Formula & Space group & Case & Method & Remark & Result & measured \\
\hline
monoclinic Y2H2SeS3 & Pm & uniaxially strained by -1.5% along [010] & rVV10 & without LO-TO splitting & ω_max(Γ) 2531 1/cm & - \\
R-Nb2O5 & C2/m & uniaxially strained by -1% along [010] & MACE-MPA-0+D3(BJ) (machine-learned potential) & - & volume 14.4 Å^3/atom & unstrained Nb2O5 (C2/m): volume 14.64 Å³/atom (diffraction) \\
hexagonal Y2LiC3O9F & P-6m2 & - & vdW-DF2 & - & hole effective mass (harmonic mean over directions) 1.826 m₀ & - \\
monoclinic Ge3Pb3C2 & Cm & - & PET-OMat-S (machine-learned potential) & - & formation enthalpy 0.69 eV per atom & - \\